With evGW0@r2SCAN, we obtain for Be2Cd2SeTe3 in Fmm2 a calculated smallest valence-to-conduction band gap at the same k-point of 2.485 eV.
Calculations on the cesium magnesium cadmium phosphide CsMg2Cd2P3 in P4mm (at the lattice parameters of CsMg2Cd2As3) with DFT-PBEsol yield a calculated smallest valence-to-conduction band gap at the same k-point of 0.981 eV.
Calculations on the lithium beryllium arsenide LiBeAs in P4/nmm ((100) plane strained biaxially by +3%, remaining dimensions unchanged) with GW (G0W0 from PBE) yield a calculated smallest valence-to-conduction band gap at the same k-point of 1.766 eV.
With DFT-HSE06, we obtain for GaPOS3 in P1 a calculated smallest valence-to-conduction band gap at the same k-point of 4.290 eV.
Calculations on SrAgSCl in P4/nmm (-1.2% uniaxial deformation along [001]) with DFT-HSE06 yield a calculated smallest valence-to-conduction band gap at the same k-point of 2.125 eV.
Calculations on the lithium gold selenide Li3AuSe2 in R-3c with DFT-HSE06 yield a calculated smallest valence-to-conduction band gap at the same k-point of 3.278 eV.
With TPSSh, we obtain for the scandium silver sulfide ScAgS2 in P3m1 a calculated smallest valence-to-conduction band gap at the same k-point of 2.766 eV.
With r2SCAN0, we obtain for the gallium aluminum telluride Ga2AlTe3 in C2/m (+2.4% uniaxial deformation along [010]) a calculated smallest valence-to-conduction band gap at the same k-point of 2.561 eV.
Calculations on GeSi2 in I41/amd (biaxially strained by +2.4% in the (001) plane) with GLLB-SC yield a calculated smallest valence-to-conduction band gap at the same k-point of 0.332 eV.
With DFT-HSE06, we obtain for the copper aluminum sulfide CuAlS2 in P-4m2 a calculated smallest valence-to-conduction band gap at the same k-point of 2.790 eV. When CuAlS2 (chalcopyrite, I-42d) is measured, the band gap is 3.35 eV.
Calculations on PbMg3SSe3 in Pmm2 with LDA+U yield a calculated smallest valence-to-conduction band gap at the same k-point of 1.656 eV.
With GW (G0W0 from HSE06), we obtain for AlB3N4 in P-4m2 (-1.5% uniaxial strain along [110]) a calculated smallest valence-to-conduction band gap at the same k-point of 5.392 eV.
With DFT-PBEsol, we obtain for the aluminum rhodium fluoride AlRhF6 in R-3 (+1.5% uniaxial deformation along [1-100]) a calculated smallest valence-to-conduction band gap at the same k-point of 1.766 eV.
With GW (G0W0 from HSE06), we obtain for BaSiP2O8 in C2/m (at 6 GPa) a calculated smallest valence-to-conduction band gap at the same k-point of 8.998 eV.
With DFT-HSE06, we obtain for CaBi2S3O in Cm a calculated smallest valence-to-conduction band gap at the same k-point of 2.366 eV.
Calculations on BaCO3 in R32 with DFT-HSE06 yield a calculated smallest valence-to-conduction band gap at the same k-point of 5.979 eV.
Calculations on Cd2Mg2SSe3 in P3m1 with M05-2X yield a calculated smallest valence-to-conduction band gap at the same k-point of 4.537 eV.
Calculations on ZrAuAl intermetallic in F-43m with PBEsol0 yield a calculated smallest valence-to-conduction band gap at the same k-point of 1.484 eV.
Calculations on Al2TeSSe in Cc (at the lattice parameters of Ga2TeSSe) with SCAN0 yield a calculated smallest valence-to-conduction band gap at the same k-point of 4.232 eV.
Calculations on tetragonal HfO2 with DFT-HSE06 yield a calculated smallest valence-to-conduction band gap at the same k-point of 6.412 eV. Measurements on HfO2 (monoclinic, P21/c) find a smallest direct gap of 5.61 eV (powder, 300 K, diffuse reflectance).
With DFT-PBEsol, we obtain for CdBe2S2Se in Imm2 (+1.6% uniaxial strain along [100], other dimensions held) a calculated smallest valence-to-conduction band gap at the same k-point of 1.818 eV.
With GW (G0W0 from PBEsol), we obtain for AlBN2 in R3m (under +2.25% shear between [1-100] and [0001]) a calculated smallest valence-to-conduction band gap at the same k-point of 5.122 eV.
With DFT-r2SCAN, we obtain for LiVCoAl intermetallic in F-43m (biaxially strained by +1.2% in the (001) plane) a calculated smallest valence-to-conduction band gap at the same k-point of 0.969 eV.
With HISS, we obtain for the silver cadmium indium oxide AgCd2InO4 in I-42m a calculated smallest valence-to-conduction band gap at the same k-point of 1.589 eV and a directionally averaged hole effective mass (harmonic mean) of 1.092 m_0.
Calculations on zinc-blende CdS in F-43m (+2.4% uniaxial strain along [111]) with TASK yield a calculated smallest valence-to-conduction band gap at the same k-point of 2.534 eV. Measurements on unstrained CdS (sphalerite, F-43m) find a band gap of 2.42 eV (298 K).
Calculations on the beryllium mercury sulfide BeHg2S3 in Imm2 with HISS yield a calculated smallest valence-to-conduction band gap at the same k-point of 1.910 eV.
With DFT-r2SCAN, we obtain for ZnPb3S3Se in R3m a calculated smallest valence-to-conduction band gap at the same k-point of 0.758 eV.
With DFT-r2SCAN, we obtain for VPtGa intermetallic in F-43m (at the lattice parameters of NbPtGa) a calculated smallest valence-to-conduction band gap at the same k-point of 0.557 eV.
Calculations on BeCd3S2Se2 in R3m with DFT-PBEsol yield a calculated smallest valence-to-conduction band gap at the same k-point of 0.826 eV.
Calculations on the lanthanum yttrium oxide LaYO3 in P-6m2 with DFT-PBEsol yield a calculated smallest valence-to-conduction band gap at the same k-point of 2.090 eV.
Calculations on YIn2SbTe6 in Pm with DFT-HSE06 yield a calculated smallest valence-to-conduction band gap at the same k-point of 1.161 eV.
With HISS, we obtain for Cd2Mg3S2Te3 in R3m (biaxially strained by -1% in the (0001) plane) a calculated smallest valence-to-conduction band gap at the same k-point of 1.788 eV, a total energy per atom referenced to zero strain of 1.544 meV/atom and a direction-averaged in-plane stress σip (positive for tension) of -0.842 GPa.